Compound & Space group & System & Functional & Remark & Result & experimental value \\
\hline
InAl$_{3}$N$_{4}$ & Cm, No. 8 & - & r2SCAN & - & theoretical VBM–CBM gap 2.77 eV & - \\
Al$_{2}$Ga$_{3}$InAs$_{6}$ & Pm, No. 6 & - & PET-OMat-S (machine-learned potential) & - & In$_{2}$AlAs$_{3}$–Ga$_{2}$AlAs$_{3}$ mixing energy (Pm endmembers as reference) 9.153 meV per atom & - \\
GeSi$_{4}$C & P3m1, No. 156 & arsenic substitutional on germanium (AsGe), 1 in 4 & PET-OMAD-S (machine-learned potential) & - & substitution energy 0.28 eV & - \\
MoS2 & - & sheet & MS2 & - & E$_{vac}$ − E$_{CBM}$ 4.45 eV & - \\
Si4GeC3 & P-43m & neutral C interstitial, 32-atom cell & PBE & doubtful & near-Fermi-level density of states (DOS, window half-width ≈ 0.4 eV) 0.193 states/eV per atom & - \\
MoW$_{2}$Ta & Cmm2, No. 35 & (010) facet, 6.8 Å film & PBEsol & - & mean distance to the closest neighbouring atom 2.703 Å; slab thickness d between the centres of the outermost atoms 4.639 Å; shortest interatomic contact 2.671 Å & - \\
Al$_{2}$Sc$_{3}$N$_{5}$ & I4/mmm, No. 139 & (110) facet, 8.7 Å film & PBEsol & - & ionization potential 3.63 eV & - \\
InY$_{3}$N$_{4}$ & R-3m, No. 166 & under +1.2% of biaxial strain in the (0001) plane ({111} on the underlying cubic axes) & HSE06 & - & theoretical largest energy gap near the Fermi level 1.933 eV; theoretical energy gap between occupied and unoccupied states 1.933 eV & - \\
Cu & Fm-3m, No. 225 & - & PBEsol & - & atomic volume 11.3 Å3/atom & volume 11.81 Å³/atom (diffraction) \\
2H-PbI$_{2}$ & - & free-standing 2D crystal, 1 layer & HSE06@PBE & - & theoretical direct band gap 3.593 eV & bulk PbI2 (P-3m1): band gap 2.6 eV (300 K) \\
periclase (MgO) & - & (110) facet, 4.5 Å film & PBEsol & - & theoretical direct band gap 1.304 eV & bulk MgO (Fm-3m): band gap 7.6 eV \\
Ga$_{4}$Se$_{3}$S$_{3}$ & P1, No. 1 & - & PET-MAD-S 1.6+D3(BJ) (machine-learned potential) & - & formation energy from the elements -0.79 eV per atom & - \\